Formula  Symmetry  Case  Functional  Remark  Mean atomic volume [A^3/atom]  lab value
HfTi2N3  C2/m  +1% biaxial strain in the (010) plane  DFT (PBEsol)  -  10.2  -
NiWO4  P2/c  +1% biaxial strain in the (010) plane  SevenNet-0 (machine-learned potential)  -  11.3  unstrained NiWO4 (P2/c): volume 10.65 Å³/atom (diffraction)
In3Ga5P6As2  R3m  -  GFN1-xTB (tight binding)  -  23.8  -
Al2NP  R3m  at 6 GPa  DFT (PBEsol)  -  14.2  -
Ag4Au5Mn  P2/m  -  r2SCAN meta-GGA  not the ground state  17.2  -
CaNiF6  R-3  -  PET-OMAD-S (machine-learned potential)  -  13.0  -
chlorine azide (N3Cl)  Cmc2_1  at 2 GPa  vdW-DF  -  16.4  -
LaZnIn  P6_3mc  -  DFT (PBEsol)  -  24.7  -
AgCdCO3H  P-6m2  -  DFT (PBEsol)  -  11.9  -
Hg2Zn2S3Te  R3m  +0.5% biaxial strain in the (11-20) plane  PET-MAD-S 1.6 (machine-learned potential)  -  24.8  -
Ti3Fe3CN5  P3m1  -  r2SCAN meta-GGA  doubtful: the run may have ended in a false, metastable or unconverged electronic or spin state  9.0  -
cubic Laves phase Au2Pb  -  -  EAM (force field)  -  21.1  volume 20.75 Å³/atom (diffraction)
Yb3InC  Pm-3m  -0.5% uniaxial strain along [111]  CHGNet 0.3.0 (machine-learned potential)  -  25.4  -
lead sulfide (PbS)  Pm-3m  at 1.5 GPa  DFT-LDA  -  21.8  PbS (Fm-3m) at ambient pressure: volume 26.06 Å³/atom (250 K, diffraction)
AuPd3  Cmmm  -  r2SCAN meta-GGA  -  15.6  -
Ag2ZnF4  I4/mmm  -  PET-MAD-S 1.6 (machine-learned potential)  -  13.7  -